Simulation summary

PBEsol predicts that the Ti-Ru-Pt-Al compound TiRu$_2$PtAl$_2$ (space group No. 65) has a softest optical mode frequency at q = 0 (negative if unstable) of 116.2 cm^-1. r2SCAN gives GaAl$_4$N$_5$ (gallium aluminum nitride) (space group No. 87) (remark: without LO-TO splitting) a highest optical phonon frequency at Γ of 718 cm^-1. PET-OMAD-S (machine-learned potential) predicts that TiPdGe (titanium palladium germanide) (space group No. 62) (remark: without LO-TO splitting) has a highest optical phonon frequency at Γ of 283 cm^-1. HSE06 gives the Sc-Hf-Ti-In compound Sc$_4$HfTiIn$_6$ (space group No. 139) (remark: doubtful) a ΔH$_f$ of -0.44 eV/atom. PBEsol+SOC gives Ag$_2$TiInO$_4$ (silver titanium indium oxide) (space group No. 12) (remark: not the ground state) a net magnetic moment μ of 0.00 μ_B/atom. DD-r2SCANH gives BZO (space group No. 148) a calculated energy gap of 6.95 eV. In the lab, BaZrO3 (Pm-3m) shows a band gap of 5.02 eV (powder, diffuse reflectance). PET-OMAD-S (machine-learned potential) predicts that Cd$_4$MgTe$_5$ (cadmium magnesium telluride) (space group No. 119) has a softest optical mode frequency at q = 0 (negative if unstable) of 27.43 cm^-1. HSE06 gives the Pd-Ag-Zn compound PdAgZn (space group No. 107) (remark: doubtful: it relaxed to a cell whose proportions differ from the given one's by over 8%) a C$_{13}$ of 103.3 GPa, a C$_{33}$ of 125.5 GPa, a C$_{44}$ of 63.23 GPa, a Poisson's ratio ν$_H$ in the Hill approximation of 0.369, a polycrystalline longitudinal sound velocity of 3.898 km/s and a transverse sound velocity v$_t$ of the polycrystalline aggregate of 1.774 km/s. LDA (VWN) gives SrNiSi$_2$ (strontium nickel silicide) (space group No. 166) a N(E) within ~0.2 eV of E$_F$ of 0.323 states/eV per atom and a Fermi velocity averaged over the Fermi surface of 6.236 10⁵ m/s. r2SCAN predicts that Sn$_2$Ta$_2$O$_7$ (tin tantalum oxide) (space group No. 12) has a density of 7.700 g cm⁻³, an average distance from each atom to its closest neighbor of 1.944 Å, a lattice parameter a of 8.123 Å, a lattice parameter b of 6.896 Å, a unit cell dimension c of 5.484 Å and a conventional-cell β of 93.10 deg. Experimentally, Sn2Ta2O7 (sukulaite, Fd-3m) has a density of 8.33 g/cm³ (synthetic). HSE06 predicts that Ag$_2$ZnSiS$_2$Se$_2$ (space group No. 42) has a ΔH$_f$ of -0.53 eV/atom. rVV10 gives Mo2HfWS8 (space group P-6m2) a C$_{33}$ of 55.66 GPa, a C$_{44}$ of 9.60 GPa and a Poisson's ratio ν$_H$ in the Hill approximation of 0.279. PBEsol+D3(BJ) gives Mg$_2$Al$_2$S$_2$Se$_3$ (space group No. 164) a bulk elastic modulus of 49 GPa. HSE12 predicts that ZrTaSi (zirconium tantalum silicide) (space group No. 139) (+4.5% shear deformation between [001] and [100]) has a N(E) within ~0.2 eV of E$_F$ of 0.304 states/eV per atom, a strain-induced change in total energy of 11.70 meV per atom and a τ of 4.613 GPa. HSE06 predicts that InGa$_3$PAs$_3$ (space group No. 160) (+3% strain along [1-100], no Poisson relaxation) has a calculated direct gap E$_g$,dir of 0.626 eV. MACE-MPA-0 (machine-learned potential) gives CaY2Cu2Au (space group I4mm) a C$_{44}$ of 26.80 GPa, a Poisson's ratio ν$_H$ in the Hill approximation of 0.279, a polycrystalline longitudinal sound velocity of 3.766 km/s, a transverse sound velocity v$_t$ of the polycrystalline aggregate of 2.086 km/s and a Debye temperature (elastic) of 244.7 K. LDA predicts that hexagonal close-packed titanium (+1.8% shear deformation between [0001] and [11-20]) has a N(E) within ~0.2 eV of E$_F$ of 1.244 states/eV per atom, a Fermi velocity averaged over the Fermi surface of 2.491 10⁵ m/s, a strain-induced change in total energy of 0.648 meV per atom and a τ of 0.642 GPa. r2SCAN predicts that the Sr-Pd-Au compound SrPdAu$_4$ (space group No. 216) has a lattice parameter a of 7.838 Å, a density of 13.55 g cm⁻³ and an average distance from each atom to its closest neighbor of 2.922 Å. r2SCAN gives Li2CrOBr5 (space group Cm) (remark: doubtful) a harmonic average of the effective mass of holes over crystal directions of 2.534 m_e. PET-MAD-S 1.6 (machine-learned potential) predicts that Ca3Ag2 (space group P-3m1) has a cell volume per atom of 29.7 A^3/atom. r2SCAN-L gives the Mn-W-Pt compound MnWPt$_{10}$ (space group No. 12) (remark: not the ground state) a net magnetic moment μ of 0.40 μ_B/atom. PBEsol gives the Sc-Hf-Ti compound ScHf$_4$Ti (space group No. 38) (under biaxial strain of +2.4% in the (100) plane, other dimensions fixed) (remark: without LO-TO splitting) a highest optical phonon frequency at Γ of 211 cm^-1. r2SCAN gives Ga3AlPAs3 (space group Pmm2) (+1.5% uniaxial strain along [010]) a static dielectric constant ε$_0$ of 12.3. LDA gives MgCN2 (space group R-3m) (at 8 GPa) a harmonic average of the effective mass of holes over crystal directions of 1.194 m_e.